Simulation summary

Formula  Space group  Theory  Result  lab value
orthorhombic Mg8TiHg5Zn2  No. 25  r2SCAN meta-GGA  net magnetic moment 0.00 μB/atom  -
orthorhombic silver(I) chloride  No. 63  rev-vdW-DF2  volume 25.4 Å³/atom  AgCl (Fm-3m): volume 21.33 Å³/atom (diffraction)